| formula | space group | case | lab value | method | volume [Å^3/atom] |
|---|---|---|---|---|---|
| TiZr3O8 | P-43m | (001) biaxial strain, ε = -2.4% | - | r2SCAN | 10.6 |
| C26H12F2N2O4 | P2_1/c | under an applied pressure of 2 GPa | C26H12F2N2O4 (P21/c) at ambient pressure: volume 10.64 Å³/atom (295 K, diffraction) | r²SCAN+D3(BJ)-ATM | 9.1 |
| AlGa3SbAs3 | P3m1 | - | - | PBEsol | 24.2 |
| Be4FeGe | F-43m | - | - | optPBE-vdW | 9.1 |